{"formula": "Al3Ni2", "sg": "P-3m1", "case": "(10-11) facet, outer planes as cut: Ni/Ni/Al/Al2 at depths of 0.0/0.1/1.4/1.5 Å, axes: 4.0 × 4.0 × 4.9 Å", "xc": "optB88-vdW//rev-vdW-DF2", "remark": "not checked against measurements", "electron work function [eV]": 4.65}
{"formula": "TiSi2", "sg": "Fddd", "case": "(100) surface, axes: 4.8 × 8.3 × 8.5 Å", "xc": "optB88-vdW//rev-vdW-DF2", "remark": "not checked against measurements", "electron work function [eV]": 4.12, "observed": "TiSi2 (Fddd): work function 3.95 eV"}
{"formula": "pseudomorphic Nb monolayer on W(110)", "xc": "PBEsol", "remark": "the added element's arrangement is assumed", "electron work function [eV]": 4.60}
{"formula": "Ir", "sg": "Fm-3m", "case": "crystal surface cut parallel to the (5 -1 1) plane, stepped surface with (100) terraces, unreconstructed", "xc": "RPBE on rescaled PBEsol geometries", "remark": "not checked against measurements", "electron work function [eV]": 5.20}
{"formula": "Ni2Si", "sg": "Pnma", "case": "(101) facet, outer planes as cut: Ni/Ni/Ni/Si at depths of 0.0/0.1/0.4/0.7 Å, axes: 5.0 × 3.7 × 7.0 Å", "xc": "rev-vdW-DF2", "remark": "not checked against measurements", "electron work function [eV]": 4.72, "observed": "Ni2Si (Pnma): work function 4.79 eV (polycrystal)"}
{"formula": "MoSi2", "case": "(4 3 -1) surface, C11b structure, unreconstructed, vicinal to (110), second lowest-energy edge termination in PBEsol at midway chemical potentials, whose least coordinated atom is Si with 5 neighbours, with 1 more Si atom per period than the crystal and its terraces would have", "xc": "PBEsol", "remark": "not checked against measurements", "electron work function [eV]": 4.57}
{"formula": "Co", "sg": "P63/mmc", "case": "cleavage through a sheet of interstitial H in the (0001) plane, 4.78 H per nm² or 1 per 4 primitive cells of the plane, neutral cell, cut between atomic planes 1.98 Å apart, with H on the relaxed surface after cleaving", "xc": "PBEsol", "electron work function (of the face with H) [eV]": 5.08}
{"formula": "Mo5Si3", "sg": "I4/mcm", "case": "(100) surface, outer planes as cut: Si2/Mo2/Mo2Si2/Mo2 at depths of 0.0/0.9/1.6/2.4 Å, axes: 9.7 × 9.7 × 4.9 Å", "xc": "rev-vdW-DF2", "remark": "not checked against measurements", "electron work function [eV]": 5.09}
{"formula": "Ti5Si3", "sg": "P63/mcm", "case": "(10-10) facet, outer planes as cut: Ti2Si2/Ti2/Ti2/Si2 at depths of 0.0/1.6/2.2/2.5 Å", "xc": "r²SCAN+rVV10//rev-vdW-DF2", "remark": "not checked against measurements", "electron work function [eV]": 3.98, "observed": "Ti5Si3 (P63/mcm): work function 3.71 eV"}
{"formula": "Mo(110) with 25% of its top-layer atoms replaced by Ni", "xc": "r²SCAN+rVV10", "remark": "the program warned about an electronic state; the added element's arrangement is assumed", "electron work function [eV]": 4.52}
{"formula": "AlNi", "sg": "Pm-3m", "case": "crystal surface cut parallel to the (6 -1 1) plane, unreconstructed, vicinal to Al-ended (100), second lowest-energy edge termination in PBEsol at midway chemical potentials, whose least coordinated atom is Al with 6 neighbours, stoichiometric", "xc": "RPBE on rescaled PBEsol geometries", "remark": "not checked against measurements", "electron work function [eV]": 3.89}
{"formula": "TiAl3", "sg": "I4/mmm", "case": "(213) facet, outer planes as cut: Al/Al/Al/Ti at depths of 0.0/0.4/0.7/1.1 Å, axes: 3.8 × 3.8 × 8.6 Å", "xc": "optB88-vdW//rev-vdW-DF2", "remark": "not checked against measurements", "electron work function [eV]": 4.33}
{"formula": "Al3Zr", "sg": "I4/mmm", "case": "(101) facet, outer planes as cut: Al/Zr/Al/Al at depths of 0.0/0.5/1.0/1.5 Å, axes: 4.0 × 4.0 × 17.3 Å", "xc": "r²SCAN+rVV10//rev-vdW-DF2", "remark": "not checked against measurements", "electron work function [eV]": 4.38, "observed": "Al3Zr (phase not stated): work function 3.31 eV (1400 K, approximate)"}
{"formula": "IrSi", "sg": "Pnma", "case": "(102) facet, outer planes as cut: Si/Ir/Si/Si at depths of 0.0/0.3/0.4/0.7 Å, axes: 5.6 × 3.3 × 6.3 Å", "xc": "optB88-vdW//rev-vdW-DF2", "remark": "not checked against measurements", "electron work function [eV]": 4.97, "observed": "IrSi (Pnma): work function 5.08 eV (photoemission in UHV)"}
{"formula": "NbSi2", "sg": "P6422", "case": "(10-10) facet, outer planes as cut: Nb2/Si/Si2/Nb at depths of 0.0/0.8/1.4/2.1 Å", "xc": "RPBE//rev-vdW-DF2", "remark": "not checked against measurements", "electron work function [eV]": 3.43, "observed": "NbSi2 (P6222): work function 4.18 eV (298 K)"}
{"formula": "Mo3Si", "sg": "Pm-3n", "case": "(100) facet, outer planes as cut: Mo2Si/Mo/Mo2Si/Mo at depths of 0.0/1.2/2.4/3.7 Å", "xc": "optB88-vdW//rev-vdW-DF2", "remark": "not checked against measurements", "electron work function [eV]": 4.85}
{"formula": "Al3Nb", "sg": "I4/mmm", "case": "(101) facet, outer planes as cut: Nb/Al/Al/Al at depths of 0.0/0.9/1.8/2.6 Å, axes: 3.8 × 3.8 × 8.6 Å", "xc": "optB88-vdW//rev-vdW-DF2", "remark": "not checked against measurements", "electron work function [eV]": 3.54}
{"formula": "Al", "sg": "Fm-3m", "case": "(243) facet, stepped surface with (111) terraces, unreconstructed", "xc": "RPBE on rescaled PBEsol geometries", "remark": "not checked against measurements", "electron work function [eV]": 4.07, "observed": "Al (Fm-3m): work function 4.41 eV"}
{"formula": "RhSi", "sg": "Pnma", "case": "(101) facet, outer planes as cut: Si/Si/Si/Rh2 at depths of 0.0/1.1/1.6/1.8 Å, axes: 5.6 × 3.1 × 6.4 Å", "xc": "RPBE//rev-vdW-DF2", "remark": "not checked against measurements", "electron work function [eV]": 4.89}
{"formula": "pseudomorphic Ti monolayer on Ta(110)", "xc": "r²SCAN+rVV10", "remark": "the added element's arrangement is assumed", "electron work function [eV]": 3.98}
{"formula": "NiSi", "sg": "Pnma", "case": "(101) facet, MnP-type structure, axes b < a < c, 18.8 Å slab, relaxed in the 1×1 cell, cut between atomic planes 0.71 Å apart, with Si outermost on both sides", "xc": "r2SCAN", "electron work function [eV]": 5.11, "observed": "NiSi (Pnma): work function 4.84 eV"}
{"formula": "Pt2Si", "sg": "I4/mmm", "case": "(103) facet, outer planes as cut: Si/Pt/Pt/Si at depths of 0.0/0.4/1.3/1.8 Å, axes: 4.0 × 4.0 × 6.0 Å", "xc": "optB88-vdW//rev-vdW-DF2", "remark": "not checked against measurements", "electron work function [eV]": 5.04, "observed": "Pt2Si (I4/mmm): work function 5.6 eV"}
{"formula": "bare IrO2(110)", "xc": "r²SCAN+rVV10", "remark": "the thin slab distorts", "electron work function [eV]": 6.08}
{"formula": "Cu", "sg": "Fm-3m", "case": "(210) facet, stepped surface with (110) terraces, unreconstructed", "xc": "r²SCAN+rVV10 on rescaled PBEsol geometries", "remark": "not checked against measurements", "electron work function [eV]": 4.37, "observed": "work function 4.37 eV ((210) face)"}
{"formula": "PtSi", "sg": "Pnma", "case": "(102) facet, outer planes as cut: Pt/Pt/Si/Pt at depths of 0.0/0.6/1.2/1.3 Å, axes: 5.7 × 3.6 × 6.0 Å", "xc": "rev-vdW-DF2", "remark": "not checked against measurements", "electron work function [eV]": 4.89, "observed": "PtSi (Pnma): work function 5.4 eV (300 K)"}
{"formula": "Al2Cu", "sg": "I4/mcm", "case": "(001) facet, outer planes as cut: Cu2/Al4/Cu2/Al4 at depths of 0.0/1.2/2.4/3.7 Å, axes: 6.0 × 6.0 × 4.9 Å", "xc": "RPBE//rev-vdW-DF2", "remark": "not checked against measurements", "electron work function [eV]": 4.16}
{"formula": "CuAl", "sg": "C2/m", "case": "(310) surface, outer planes as cut: Cu/Cu/Al/Al at depths of 0.0/0.3/0.6/0.7 Å, axes: 12.1 × 4.1 × 6.9 Å", "xc": "r²SCAN+rVV10//rev-vdW-DF2", "remark": "not checked against measurements", "electron work function [eV]": 4.52}
{"formula": "CoSi2", "case": "(153) facet, fluorite-type, no reconstruction, stoichiometric stepped surface with (111) terraces ending in a full Si-Co-Si layer, edge termination ranked second in stability by PBEsol at the midpoint of the chemical potential range, minimum coordination number 5 (on Si)", "xc": "RPBE on rescaled PBEsol geometries", "remark": "not checked against measurements", "electron work function [eV]": 4.79}
{"formula": "Al5W", "sg": "P6322", "case": "(0001) facet, outer planes as cut: Al3/Al2W/Al3/Al2W at depths of 0.0/2.2/4.4/6.6 Å", "xc": "optB88-vdW//rev-vdW-DF2", "remark": "not checked against measurements", "electron work function [eV]": 4.46}
{"formula": "Al3Ta", "sg": "I4/mmm", "case": "(001) surface, outer planes as cut: Al2/AlTa/Al2/AlTa at depths of 0.0/2.1/4.3/6.4 Å, axes: 3.8 × 3.8 × 8.6 Å", "xc": "r²SCAN+rVV10//rev-vdW-DF2", "remark": "not checked against measurements", "electron work function [eV]": 4.33, "observed": "Al3Ta (phase not stated): work function 3 eV (1500 K, approximate)"}
{"formula": "CoSi", "sg": "P213", "case": "(310) facet, outer planes as cut: Co/Si/Si/Co at depths of 0.0/0.1/0.3/0.5 Å", "xc": "optB88-vdW//rev-vdW-DF2", "remark": "not checked against measurements", "electron work function [eV]": 4.95, "observed": "CoSi (P213): work function 4.87 eV (polycrystal)"}
{"formula": "AlRu", "sg": "Pm-3m", "case": "crystal surface cut parallel to the (3 -1 1) plane, unreconstructed, vicinal to Al-ended (100), third lowest-energy edge termination in PBEsol at midway chemical potentials, whose least coordinated atom is Al with 7 neighbours, with 1 fewer Al atom per period than the crystal and its terraces would have", "xc": "LDA on rescaled PBEsol geometries", "remark": "not checked against measurements", "electron work function [eV]": 4.48}